| formula | symmetry | case | functional | remark | result | experimental value |
|---|---|---|---|---|---|---|
| TaMoS2Se2 | P3m1 | neutral Se-on-Mo antisite, 24-atom cell | PBE+D3(BJ) | - | mean outward relaxation of the nearest neighbours around the defect 0.109 Å; maximum host-atom displacement 0.216 Å | - |
| Sr2TiNbO6 | I4/m, #87 | - | GGA-PBEsol | - | average DOS within approximately ±0.4 eV of the Fermi level 0.206 states/eV per atom | - |
| Ge2Sc2Se5 | P-3m1, #164 | 2D sheet, 1 layer | r2SCAN+rVV10 | - | E_vac − E_CBM 4.91 eV | - |
| La3YZr4O14 | R-3m, #166 | - | SevenNet-0+D3(BJ) (machine-learned potential) | - | formation energy -3.55 eV atom⁻¹ | - |
| In2GaP3 | Imm2, #44 | (010) slab, 6.1 Å film | HSE06@PBE | - | calculated lowest direct bandgap 1.658 eV | - |
| TiPtGe2 | Pmn2_1, #31 | (100) slab, 5.5 Å film | GGA-PBE | - | electron work function 4.44 eV | - |
| hcp Hf | - | (10-10) slab, 13.7 Å film | revPBE | - | electron work function 3.80 eV | Hf (hcp, P63/mmc): work function 3.9 eV (photoemission) |
| Rh2Sn | Pnma, #62 | - | GGA-PBEsol | - | V/N 15.6 Å^3/atom | volume 15.94 Å³/atom (diffraction) |
| IrSbS | Pmn2_1, #31 | (100) slab, 3.8 Å film | DFT-LDA | - | E_vac − E_CBM 4.70 eV | - |
| paraelectric SbSI | Pnma | - | HSE06@PBE | - | calculated widest band gap in the vicinity of the Fermi level 2.302 eV; calculated highest occupied to lowest unoccupied eigenvalue gap 2.302 eV | optical gap 1.95 eV (paraelectric, 300 K, optical absorption edge) |
| MgZn4S5 | R3m, #160 | (11-20) slab, 7.8 Å film | LDA+U | doubtful: it includes the strain energy of another functional's geometry | surface energy per unit area 0.63 J/m^2 | - |
| wurtzite HgSe | - | (11-20) slab, 8.7 Å film | GGA-PBEsol | - | surface energy per unit area 0.17 J/m^2 | - |
| KAlTe2 | I4/mcm, #140 | (101) slab, 8.0 Å film | GGA-PBEsol | - | average nearest-neighbor distance ⟨d_NN⟩ 2.795 Å; film thickness t from the outermost nuclear positions 6.668 Å; shortest interatomic distance 2.465 Å | - |
| Sc2AlN3 | P2_1/m, #11 | neutral Sc-site vacancy (site 1 of 2), 24-atom cell, from the pure elements | DFT-LDA | doubtful | formation energy E_f 9.75 eV | - |
| Fe2CoNi3 | C2, #5 | (100) slab, 8.1 Å film | PET-OMat-S (machine-learned potential) | - | surface energy per unit area 2.06 J/m^2 | - |
| LiCl | P63mc | (10-10) surface, 3.4 Å film | PBE+D3(BJ) | - | surface energy per unit area 0.32 J/m^2 | - |
| 3R-MoS2 | - | - | rSCAN | - | electron effective mass m* 0.61 m_0 | MoS2 (P63/mmc): electron mass 0.85 m_e (approximate, electron-doped surface layer, density of order 1e13 cm-2, ARPES) |
| Hf4S5Se3 | Cm, #8 | - | vdW-DF-cx | - | calculated band gap 0.75 eV | - |
| Ir2NiSi6 | I4/mmm, #139 | (100) slab, 7.9 Å film | vdW-DF-cx | - | calculated band gap 0.00 eV | - |
| BiCuSeO | P4/nmm, #129 | (100) slab, 5.8 Å film | PBE+D4 | doubtful: it includes the strain energy of another functional's geometry | surface energy per unit area 0.86 J/m^2 | - |
| Ti3Nb2N5 | Immm, #71 | (001) slab, 15.2 Å film | LDA (VWN) | - | average DOS within approximately ±0.2 eV of the Fermi level 0.487 states/eV per atom | - |
| HfSnS2Se2 | P3m1, #156 | Sb atom occupying a Se lattice site (next to 3 Hf), 25% Sb | PBE+D3(BJ) | - | cell length a 3.670 Å; cell length c 12.36 Å; mean distance between the dopant and its 3 nearest neighbours 3.035 Å; relative change in volume per atom 1.227 % | - |
| In2GaAsP2 | Cc, #9 | Sn atom occupying an In lattice site (next to 1 As and 3 P), 8.33% Sn | r²SCAN | - | cell length a 7.160 Å; lattice constant b 12.41 Å; cell length c 7.096 Å; mean distance between the dopant and its 4 nearest neighbours 2.618 Å; relative change in volume per atom 0.861 % | - |
| GaAl4As5 | Cm, #8 | (010) slab, 4.0 Å film | GGA-PBEsol | - | IP 5.58 eV | - |
| zinc-blende GaP | F-43m | (110) surface, 5.8 Å film | PBEsol+D3(BJ) | - | E_vac − E_CBM 5.07 eV | electron affinity 3.45 eV (single crystal, (110) face, cleaved surface, approximate preliminary value, photoemission) |
| PbSnSSe | R3m, #160 | (11-20) slab, 4.3 Å film | optB88-vdW | doubtful: it includes the strain energy of another functional's geometry | surface energy per unit area 0.33 J/m^2 | - |
| In2Ga3P5 | Cm, #8 | (010) slab, 6.0 Å film | HSE06@PBE | - | calculated band gap 1.24 eV | Ga0.6In0.4P (alloy, F-43m): band gap 1.85 eV (approximate; 30-35 nm film made by In ion implantation of GaP(111) and annealing) |
| CaAu5 | F-43m, #216 | neutral O in an interstitial position, 24-atom cell | GGA-PBE | - | average DOS within approximately ±0.4 eV of the Fermi level 0.262 states/eV per atom | - |
| CdSnTe3 | R3m, #160 | - | PET-OMat-S (machine-learned potential) | - | formation energy -0.19 eV atom⁻¹ | - |
| Hf2TaC3 | Immm, #71 | - | PET-OMat-S (machine-learned potential) | - | modulus of rigidity (Hill average) 185.7 GPa; VRH-averaged elastic modulus E 449.0 GPa; maximum phonon frequency at Γ (simulation cell) 642.2 cm-1; alloy formation enthalpy from the Fm-3m parent compounds TaC and HfC -42.06 meV per atom; Poisson's ratio ν_H in the Hill approximation 0.209; longitudinal sound speed in the polycrystalline material 6.183 km/s | - |
| α-Hg2MoO4 | C2/c, #15 | - | r2SCAN+rVV10 | - | V/N 16.1 Å^3/atom | - |
| Hg2SeTe | P3m1, #156 | (11-20) slab, 9.1 Å film | HSE | - | calculated band gap 1.33 eV | - |